Formula & Space group & Case & experimental value & Theory & Result \\
\hline
ZnHg2CdTe4 & #115 & (110) biaxial strain, ε = +2% & - & evGW0@r²SCAN & theoretical Eg^dir 0.597 eV \\
2H-AlAgO2 & - & - & volume 11.09 Å³/atom (diffraction) & WC & cell volume per atom 11.1 A^3/atom \\
AlGaNAs & #156 & under 9 GPa pressure & - & LDA+SOC & cell volume per atom 14.9 A^3/atom \\
MgCuGa & P-62m & on the lattice of MgCuAl & - & DFT (PBEsol) & D(E) averaged from about 0.2 eV below to about 0.2 eV above EF 0.337 states/eV per atom \\